GGA-PBEsol predicts that marcasite-type osmium diphosphide [Pnnm, No. 58] (-2% axial strain in the [100] direction) has an energy relative to the unstrained cell of 6.558 meV/atom and a uniaxial stress, positive in tension of -7.115 GPa. GGA-PBEsol predicts that magnesium zinc gallium oxide (MgZnGa4O8) [F-43m, No. 216] (with the lattice vectors of MgZnAl4O8) has a calculated band gap of 3.3 eV. Experiment gives unstrained Zn0.5Mg0.5Ga2O4 (alloy, spinel, Fd-3m) an optical gap of 4.75 eV (single crystal, optical absorption). GGA-PBEsol gives CoPdOSe [R3m, No. 160] (with the lattice vectors of PdCoOTe) a magnetic moment of 0.6 μB/atom. DFT-LDA gives W2ReS6O3 [Cmmm] a density of states within about 0.4 eV of the Fermi level of 0.375 states/eV per atom. HSE06@PBE predicts that pyrochlore indium germanate (+3.6% isotropic strain within the (001) plane) has a calculated smallest direct gap of 2.305 eV. In experiments on unstrained In2Ge2O7 (C2/m), the band gap is 4.43 eV. PET-OMAD-S (machine-learned potential) gives LaSc4InN6 [C2/m] a shear modulus (Hill average) of 86.58 GPa, a Young's modulus (Hill average) of 220.1 GPa, a Poisson's ratio (Hill average) of 0.271, a longitudinal speed of sound in a polycrystal of 6.948 km/s, a transverse speed of sound in a polycrystal of 3.895 km/s and an elastic Debye temperature of 555.4 K. PBE+D3(BJ) gives spinel magnesium indium selenide a volume of 26 Å³/atom. GGA-PBEsol gives Mn3Cu3ZnAl5 intermetallic [P4mm, No. 99] a lattice constant a of 2.775 Å, a lattice constant c of 19.80 Å, a density of 6.053 g/cm³, a mean distance to the nearest neighbour of 2.555 Å, a shortest distance from Mn to its first shell of neighbours of 2.542 Å and a longest distance from Mn to its first shell of neighbours of 2.775 Å. HSE predicts that In5BN6 [P3m1, No. 156] has a calculated band gap of 0.8 eV. GFN1-xTB (tight binding) gives TiWSSe3 [P3m1, No. 156] a volume of 18 Å³/atom. GGA-PBEsol gives ordered AlP0.2As0.8 [R3m, No. 160] (-1% isotropic strain within the (0001) plane) a static dielectric constant of 11. PET-OMat-S (machine-learned potential) gives rock salt chromium nitride (remark: not the ground state) a volume of 9 Å³/atom. In experiments on it, the volume is 8.92 Å³/atom (diffraction).